Calculated properties

formula  symmetry  observed  method  volume [Å³/atom]
(C₄H₄N₂)(I₂)  C2/m, No. 12  -  r²SCAN+D4  17.1
CuMg₂O₂Cl₂  I4/mmm, No. 139  -  r2SCAN  15.6
BaAl₂O₄  I4̄, No. 82  BaAl2O4 (P6322): volume = 14.82 Å³/atom (diffraction)  PBE  16.3
MgVWB₆  R3m, No. 160  -  PBE  8.6
Bi₂CuO₂Br₃  P4/nmm, No. 129  -  vdW-DF3-opt2  21.2
Na₂CuSbS₄  I4̄2m, No. 121  -  r2SCAN  24.4
ScV₂GeB₄  P3m1, No. 156  -  r2SCAN  10.3
KInF₄  Cmc2₁, No. 36  -  r2SCAN  17.3